Computed values

According to DFT (PBEsol), a (11-20) slab of Li3Pd2Be13 (space group P-6m2) has a WF of 3.8 eV.
At the r2SCAN meta-GGA level, BaB3C12N3H (space group P-6) shows a total magnetic moment per atom of 0.0 μB per atom.
At the isotropic Eliashberg theory in r²SCAN level, Ra8Hg4Sn3Bi (space group Pm-3m) shows a superconducting critical temperature T_c (isotropic Migdal–Eliashberg, r2SCAN) of 0.0 K.
At the r²SCANh level, Cs2HfGe3O9 (space group P2_12_12_1) shows a calculated bandgap energy of 5.3 eV.
At the r²SCAN+rVV10 level, a (101) slab of Ag3PS4 (space group Pmn2_1) shows a specific surface energy of 0.4 J/m^2.
According to r2SCAN meta-GGA, the (100) surface of CoAsTe (space group P213) (no spin) has an ionization energy of 4.9 eV.
At the r2SCAN meta-GGA level, CaYHf2N4 (space group Imma) shows a density of 8.74 g/cm^3, a ΔE vs. competing phases of -4 meV atom⁻¹, a cohesive energy of 6.66 eV/atom and a DOS at the Fermi level of 0.14 per eV per atom.
At the HSE06 hybrid DFT level, rutile SnO2 (space group P42/mnm) shows an atomic volume of 12 Å³ per atom. Experiment gives SnO2 (P42/mnm) a volume of 11.91 Å³/atom (diffraction).
According to r2SCAN meta-GGA, TiRuSi4 (space group F222) has a density of 5.53 g/cm^3, a cohesive energy of 5.38 eV/atom and a DOS at the Fermi level of 0.029 per eV per atom.
At the r2SCAN meta-GGA level, Mg2Rh2B (space group Cmce) shows a density of 6.31 g/cm^3, a cohesive energy of 4.64 eV/atom and a DOS at the Fermi level of 0.16 per eV per atom.
According to r²SCAN+U, Al3VO6 (space group R3) has a bulk modulus B_0 of 246 GPa.
At the r2SCAN meta-GGA level, Sc2TiPt6Al3 (space group I4/mmm) shows an E_f of -1.1 eV/atom.
According to HSEsol, NaTiOF3 (space group P2_1/c) has a calculated bandgap energy of 4.4 eV.
At the r²SCAN+rVV10 level, HfTaAs2 (space group P-6m2) shows a density of 11.48 g/cm^3, a ΔE vs. competing phases of 90 meV atom⁻¹, a cohesive energy of 6.12 eV/atom and a DOS at the Fermi level of 0.53 per eV per atom.
At the r²SCAN, from the optical spectrum level, Li2Rh3Si5 (space group Ibam) shows an intraband plasma frequency of 3.12 eV.
According to TASK, BaTi2O5 (space group Cmcm) has a calculated min. direct gap minus E_g (TASK mGGA) of 0.09 eV.